{"formula": "rock-salt ZnO", "sg": "#225", "case": "-0.5% uniaxial strain along [111]", "xc": "r2SCAN+D4", "remark": "without LO-TO splitting", "highest zone-center phonon frequency [cm-1]": 250, "experimental value": "unstrained ZnO (P63mc): highest zone-centre phonon = 551.7 cm⁻¹ (single crystal, 10 K, inelastic neutron scattering)"}
{"formula": "S5 Te1 Zn6", "sg": "#8", "xc": "DFT (PBEsol)", "hole mass (harmonic mean over directions) [m_e]": 0.310, "shear modulus (Hill average) [GPa]": 32.06, "Young's modulus (Hill average) [GPa]": 83.71, "Poisson's ratio (Hill average)": 0.305, "longitudinal speed of sound in a polycrystal [km/s]": 4.997}
{"formula": "Ca1 Pd2 Zn2", "sg": "#139", "xc": "DFT (r2SCAN)", "resistivity from phonons at 300 K (in the basal plane) [μΩ cm]": 8.778, "resistivity from phonons at 300 K (along c) [μΩ cm]": 18.46, "electron-phonon coupling constant λ": 0.263, "electrons' mean free path at 300 K [nm]": 14.88}
{"formula": "Ga1 Pt2 Sr1 Ti1", "sg": "#119", "xc": "hybrid DFT (HSE06)", "bulk modulus [GPa]": 107}
{"formula": "Be1 K2 O2", "sg": "#139", "xc": "HSE06+BSE", "binding energy of the lowest direct exciton [eV]": 1.137, "refractive index at 589 nm with excitons": 1.750}
{"formula": "C1 Cr1 Fe2 Sn1", "sg": "#123", "case": "+3% uniaxial strain along [001], other dimensions held", "xc": "PET-OMat-S (machine-learned potential)", "energy relative to the unstrained cell [meV/atom]": 8.975, "uniaxial stress, positive in tension [GPa]": 7.518}
{"formula": "Al1 La1 Y1 Zn1", "sg": "#216", "xc": "DFT (r2SCAN)", "calculated band gap [eV]": 0.00}
{"formula": "Cs2NiF5", "sg": "P4/mmm", "case": "-1.2% uniaxial strain along [001]", "xc": "PBEsol+U", "largest spin moment on one atom [μB]": 0.873}
{"formula": "Al3 P5 Sb2", "sg": "#119", "case": "at 3 GPa", "xc": "hybrid DFT (HSE06)", "density of states within about 0.2 eV of the Fermi level [states/eV per atom]": 0.121}
{"formula": "HfInTe2", "sg": "R-3m", "case": "on the lattice of HfInSe2", "xc": "hybrid DFT (HSE06)", "calculated band gap [eV]": 0.00}
{"formula": "Mg2 Pb1 S2 Se2 Sn1", "sg": "#8", "case": "-1% uniaxial strain along [001]", "xc": "DFT (r2SCAN)", "volume [Å³/atom]": 23.1}
{"formula": "Ba1 Mg3 Te4", "sg": "#221", "xc": "MACE-MPA-0 (machine-learned potential)", "volume [Å³/atom]": 32.1}
{"formula": "Ga1 In1 N5 Y3", "sg": "#44", "xc": "DFT (PBEsol)", "remark": "without LO-TO splitting", "highest zone-center phonon frequency [cm-1]": 606}
{"formula": "Ca2 Mg1 Si3", "sg": "#166", "xc": "hybrid DFT (HSE06)", "elastic constant C33 [GPa]": 184.0, "elastic constant C44 [GPa]": 35.29, "Poisson's ratio (Hill average)": 0.190, "longitudinal speed of sound in a polycrystal [km/s]": 6.814, "transverse speed of sound in a polycrystal [km/s]": 4.215, "elastic Debye temperature [K]": 509.1}
{"formula": "Ba4 Br1 F1 N2", "sg": "#166", "xc": "hybrid DFT (HSE06)", "calculated band gap [eV]": 1.95}
{"formula": "wurtzite BN", "case": "+3.38% shear strain between [1-100] and [11-20]", "xc": "DFT-LDA", "energy relative to the unstrained cell [meV/atom]": 8.631, "shear stress [GPa]": 14.16}
{"formula": "Lu1 Zn1", "sg": "#221", "case": "on the lattice of ZrZn", "xc": "r2SCAN+SOC", "density of states within about 0.2 eV of the Fermi level [states/eV per atom]": 0.693, "mean Fermi velocity [10⁵ m/s]": 4.513}
{"formula": "Ca1 I4 Sr1", "sg": "#10", "xc": "r2SCAN+D3(BJ)", "volume [Å³/atom]": 43.1}
{"formula": "Cr1 Hf2 N1", "sg": "#166", "xc": "r2SCAN-L", "calculated band gap [eV]": 0.00}
{"formula": "As2 Ga4 P1 Sb1", "sg": "#82", "xc": "DFT (PBEsol)", "volume [Å³/atom]": 23.3}
{"formula": "Sr6InGa2Si3", "sg": "C2", "xc": "DFT (r2SCAN)", "density [g/cm³]": 3.944, "mean distance to the nearest neighbour [Å]": 2.947, "lattice constant a [Å]": 9.823, "lattice constant b [Å]": 11.86, "lattice constant c [Å]": 6.413, "β of the conventional cell [°]": 103.1}
{"formula": "Co3 Si1", "sg": "#221", "xc": "hybrid DFT (HSE06)", "volume [Å³/atom]": 11.5}
{"formula": "GaO", "sg": "Immm", "xc": "hybrid DFT (HSE06)", "calculated smallest direct gap [eV]": 3.149}
{"formula": "Ac1 Na1 Se2 Sr2 Te2", "sg": "#10", "xc": "DFT-LDA", "calculated band gap [eV]": 1.07}
{"formula": "O5 Rb1 Sr2 Ta1", "sg": "#71", "xc": "GW (G0W0 from HSE06)", "calculated band gap [eV]": 5.73}
{"formula": "MgLi4P2", "sg": "P42/mnm", "xc": "DFT (r2SCAN)", "density [g/cm³]": 1.792, "mean distance to the nearest neighbour [Å]": 2.461, "lattice constant a [Å]": 7.070}
{"formula": "C1 Cu1 La2", "sg": "#71", "xc": "optB88-vdW", "formation energy [eV/atom]": -0.10}
{"formula": "Ti2CoAl3", "sg": "P4/mmm", "xc": "DFT (PBEsol)", "elastic constant C33 [GPa]": 185.2, "elastic constant C44 [GPa]": 127.0, "Poisson's ratio (Hill average)": 0.241, "longitudinal speed of sound in a polycrystal [km/s]": 7.386, "transverse speed of sound in a polycrystal [km/s]": 4.314, "elastic Debye temperature [K]": 587.5}
{"formula": "K3As", "sg": "P63/mmc", "case": "on the lattice of K3P", "xc": "r2SCAN50", "calculated smallest direct gap [eV]": 2.684}
{"formula": "Hf1 Mg1 N4 Sc2", "sg": "#10", "xc": "DFT (r2SCAN)", "volume [Å³/atom]": 11.2}
{"formula": "Cu1 P1 Y1", "sg": "#187", "xc": "DFT (PBEsol)", "formation energy [eV/atom]": -1.10}
{"formula": "Ga1 In4 P1 Sb4", "sg": "#160", "xc": "PET-OMAD-S (machine-learned potential)", "lowest optical phonon at the zone centre (negative if imaginary) [cm⁻¹]": 26.52}